Simulation summary

Crystal  Symmetry  Case  Functional  Remark  Result  expt.
AgCu  P4/mmm  +1.5% axial strain in the [001] direction  MS2  -  density of states within about 0.2 eV of the Fermi level 0.278 states/eV per atom; mean Fermi velocity 10.15 10⁵ m/s  -
B3 zinc monoxide  -  -  rev-vdW-DF2  -  transverse speed of sound in a polycrystal 2.642 km/s; elastic Debye temperature 386.0 K  ZnO (P63mc): Debye temperature 414 K (calorimetric, T→0 limit from published cryogenic heat capacities); ZnO (zincite, P63mc): transverse speed of sound 2.95 km/s
Au2HgSiTe4  I-42m  -  r2SCAN+D3(BJ)  doubtful: it includes the strain energy of another functional's geometry  energy of formation -0.1 eV/atom  -
ordered LiTa0.5Nb0.5O3  R-3  -  HSE06  -  calculated smallest direct gap 4.447 eV  -
La2CoAlO6  P4/mmm  -  r2SCAN  doubtful  largest spin moment on one atom 0.000 μB  -
PtCu5  C2/m  -0.5% axial strain in the [001] direction  TPSS  -  density of states within about 0.2 eV of the Fermi level 0.318 states/eV per atom  -
ordered PtS0.5Se1.5  P2/m  -4.5% strain along the [010] axis, no transverse cell relaxation  optB88-vdW  doubtful: the average over energy may be far from the value at the Fermi level itself, and can even change the other way  density of states within about 0.4 eV of the Fermi level 0.238 states/eV per atom  -
Ba2NbSnO6  P4/mmm  at 10 GPa  PBE  -  lattice constant a 4.082 Å; lattice constant c 8.198 Å; density 7.077 g/cm³; mean distance to the nearest neighbour 2.197 Å; shortest distance from Nb to its first shell of neighbours 1.996 Å; longest distance from Nb to its first shell of neighbours 2.041 Å  -
Ga3NAs2  P3m1  -  PET-OMat-S (machine-learned potential)  -  shear modulus (Hill average) 35.65 GPa; Young's modulus (Hill average) 91.76 GPa; elastic constant C11 112.8 GPa; elastic constant C12 53.84 GPa; elastic constant C13 38.64 GPa; elastic constant C33 162.0 GPa  -
strontium magnesium tungstate  I4/m  (001)-plane biaxial strain: -3%  PBE0  -  calculated band gap 5.3 eV  unstrained Sr2MgWO6 (I4/m): optical gap 3.6 eV (onset of absorption, approximate)
ordered SnS0.25Se0.375Te0.375  Pmm2  -  HSE06@PBE  doubtful: the gap is so narrow that the bands may be crossed or inverted  calculated smallest direct gap 0.386 eV  -
Y2AgO4  I4/mmm  -  MACE-MPA-0 (machine-learned potential)  -  energy of formation -2.6 eV/atom  -
CoCu  Imma  -  PBE  -  net moment 0.8 μB/atom  -
Sn2ZrSiGe4  Pm  -  HSE06  -  calculated band gap 0.4 eV  -
ordered Sn0.5Ge0.5O2  Cmmm  +3% strain along the [001] axis, no transverse cell relaxation  PBE  -  calculated smallest direct gap 0.248 eV  -
NaMgBO3  C2/c  -1% axial strain in the [100] direction  PBEsol  doubtful  hole mass (harmonic mean over directions) 1.691 m_e  -
ordered Hf1.5Ti0.5NbN3  C2/m  -  r2SCAN  -  density of states within about 0.4 eV of the Fermi level 0.342 states/eV per atom  -
ordered ZnS0.5Se0.5  P-4m2  (001)-plane biaxial strain: +1%  HSE06@PBE  -  calculated band gap 2.5 eV  -
W2Ni  Fm-3m  -  LDA  -  energy of formation 0.8 eV/atom  -
ordered Ga0.75Al0.25As  Fmm2  -  PBEsol  -  volume 23 Å³/atom  -
ilmenite-type TiNiO3  -  -  PBEsol  -  net moment 0.4 μB/atom  saturation moment per atom 0.446 μB (in a saturating field, 1.5 K, pulsed-field magnetisation)
MoSSe  -  sheet, -1.5% in-plane biaxial strain  HSE06@PBE  -  calculated band gap 2.1 eV  -
Al2O3  P3121  -  PW91  -  mean electron mass 0.41 m_e  -
Sr2GdReO6  Fm-3m  -  PBE+U  -  volume 15 Å³/atom  -